Simulation summary

Within DFT (PBEsol), Sn substituting for Al (Sn_Al) (site 1 of 2) in Ga3AlN4 (space group P3m1) (16.7% Sn) is found to have a unit-cell parameter a of 3.188 Å, a c lattice constant of 20.72 Å, a ⟨d⟩ from the doped site to its 4 NNs of 2.139 Å and a volume change per atom of 2.313 %.
Within DFT (PBEsol), Ga2In6SbAs7 (space group Amm2) is found to have a volume per atom of 27.5 Å3/atom.
Within DFT-LDA, a freestanding sheet of orthorhombic palladium disulfide (space group Pbca) (3 layers) is found to have an ionization energy of 5.25 eV.
Within r2SCAN+rVV10, TaNb3O10 (space group Pm) is found to have a calculated band gap E_g of 2.94 eV.
Within r2SCAN meta-GGA, B substituting for N (B_N) (site 1 of 3) in W4MoN5 (space group P-6m2) (1 in 20) is found to have a unit-cell parameter a of 2.871 Å, a c lattice constant of 14.41 Å, a ⟨d⟩ from the doped site to its 6 NNs of 2.197 Å and a volume change per atom of 0.535 %.
Within rev-vdW-DF2, TaMoTe4 (space group P-6m2) is found to have a unit-cell parameter a of 3.606 Å and a c lattice constant of 13.90 Å.
Within HSE06 hybrid DFT, Ga substituting for Cr (Ga_Cr) in a sheet of GeCrTe3 (1 in 6) is found to have a calculated max. energy gap near E_F of 0.982 eV, a calculated E_gap (HOMO-LUMO) of 0.982 eV, a net spin magnetic moment per cell of 15 Bohr magnetons and a largest local spin magnetic moment μ_spin of 3.288 Bohr magnetons.
Within HSE06@PBE, a freestanding sheet of Bi2Sb2S3Te3 is found to have a calculated max. energy gap near E_F of 1.407 eV and a calculated E_gap (HOMO-LUMO) of 1.407 eV.
Sb substituting for Se (Sb_Se) (next to 3 Zr) in ZrMoSe2Te2 (space group P3m1) (25% Sb) was studied in DFT (PBEsol), where its DOS near E_F (about ±0.4 eV) equals 0.473 states/eV per atom.
the NaBiO2 (001) surface (space group C2/c) (9.6 Å film) was studied in revPBE, where its conduction band minimum below the vacuum level equals 2.44 eV.
Within r2SCAN meta-GGA, the Co5Ge2Si3 (100) surface (space group C2/m) (17.9 Å film) is found to have a magnetic moment of 0.26 μ_B/atom.
Within rev-vdW-DF2, a freestanding sheet of Hf2SnS6 (space group C2/m) (2 layers) is found to have a conduction band minimum below the vacuum level of 5.77 eV.
the Co2NiAl (100) surface (space group I4/mmm) (7.1 Å film) was studied in DFT (PBE), where its electron work function equals 4.49 eV.
Within optB88-vdW, Bi3Sb3Se4Te5 (space group Cm) (remark: doubtful: it includes the strain energy of another functional's geometry) is found to have a ΔE_f of -0.22 eV per atom.
Within DFT (PBE), neutral S on the W site (S_W) (site 3 of 3) in W2S3Te (space group Imm2) (24-atom cell, from the pure elements) (remark: doubtful: it includes the strain energy of another functional's geometry) is found to have an energy of formation of 5.64 eV.
A neutral Fe-site vacancy (V_Fe) in R-phase bismuth ferrite (30-atom cell) was studied in r2SCAN meta-GGA (remark: doubtful: the moment doesn't fit the electron count, so bands are partly filled on this k-mesh), where its calculated max. energy gap near E_F equals 0.592 eV and its calculated E_gap (HOMO-LUMO) equals 0.000 eV.
Within MACE-MPA-0+D3(BJ) (machine-learned potential), neutral Cl on the N site (Cl_N) in hafnium nitride chloride (HfNCl) (space group Pmmn) (24-atom cell, from the pure elements) is found to have an energy of formation of 0.70 eV.
Within DFT-LDA, pyrite-type copper disulfide is found to have a volume per atom of 15.2 Å3/atom. Experimentally, it has a volume of 16.17 Å³/atom (diffraction).
A freestanding sheet of HfZr2Se6 was studied in HSE06 hybrid DFT, where its ionization energy equals 6.01 eV.
Within r2SCAN meta-GGA, a neutral Al vacancy (site 1 of 4) in GaAl2AsSb2 (space group P1) (24-atom cell, from the pure elements) (remark: doubtful: it includes the strain energy of another functional's geometry) is found to have an energy of formation of 2.76 eV.
Within DFT (PBEsol), the VFe2Al (110) surface (space group Fm-3m) (6.0 Å film) (remark: doubtful) is found to have an electron work function of 4.82 eV.
Within HSE06@PBE, neutral Se on the Ga site (Se_Ga) (next to 1 Ga, 1 S and 2 Se) in a sheet of Ga2SeS (36-atom cell) is found to have a calculated max. energy gap near E_F of 0.997 eV, a calculated E_gap (HOMO-LUMO) of 0.777 eV, a net spin magnetic moment per cell of 1 Bohr magnetons and a largest local spin magnetic moment μ_spin of 0.229 Bohr magnetons.
Within DFT (PBE), the Ni2GeSi (010) surface (space group P21/m) (5.1 Å film) is found to have a DOS near E_F (about ±0.2 eV) of 0.504 states/eV per atom.
A neutral Ga vacancy in InGaN2 (space group R3m) (28-atom cell, from the pure elements) was studied in PW91 (remark: doubtful: it includes the strain energy of another functional's geometry), where its energy of formation equals 7.05 eV.